First-principles data

When GaBAs$_{2}$ (R3m, No. 160) ((10$\bar{1}$0) in-plane biaxial strain of +1%, no out-of-plane cell relaxation) is calculated with hybrid DFT (HSE06), the calculated band gap is 1.00 eV.

We ran DFT (LDA) on AgPd intermetallic (P3m1, No. 156) and found that its volume is 15.0 Å^3/atom.

We ran DFT (r2SCAN) on HfFeIrGa intermetallic (F$\bar{4}$3m, No. 216) (remark: doubtful) and found that its ΔE$_{f}$ is -0.53 eV atom⁻¹.

We ran hybrid DFT (HSE06) on ordered WGe$_{0.25}$Si$_{1.75}$ (P4mm, No. 99) and found that its ΔE$_{f}$ is -0.31 eV atom⁻¹.

When Li2Tl2STe3 (C2) (+1% biaxial strain in the (001) plane) is calculated with DFT (r2SCAN), the total energy per atom referenced to zero strain is 0.783 meV/atom and the half-trace of the in-plane stress tensor (compression negative) is 0.399 GPa.

Experiment gives BaSi2 (orthorhombic, Pnma) a highest zone-centre phonon of 486 cm⁻¹ (film, Raman microscopy). When BaSi$_{2}$ (barium disilicide) (P6/mmm, No. 191) is calculated with PBEsol+U (remark: without LO-TO splitting), the highest phonon wavenumber at q = 0 (without LO–TO splitting) is 439 cm^-1.

We ran rMS-RPBEl on Hf$_{2}$MoAl$_{3}$ intermetallic (R$\bar{3}$m, No. 166) and found that its electronic density of states near the Fermi level (within about 0.2 eV) is 0.662 states/eV per atom.

We ran r2SCAN+rVV10 on BaGe$_{2}$F$_{6}$ (Immm, No. 71) and found that its ΔE$_{f}$ is -2.69 eV atom⁻¹.